Compound & Space group & System & experiment & Functional & Cell volume per atom [Å³ per atom] \\
\hline
rhombohedral sulphur & - & -2.25% biaxial strain parallel to (11-20) & unstrained S (R-3): volume = 23.56 Å³/atom (183 K, diffraction) & PET-MAD-S 1.6+D3(BJ) (machine-learned potential) & 22.9 \\
ordered Cd0.75Hg0.25Se & #25 & - & - & PET-OMat-S (machine-learned potential) & 30.1 \\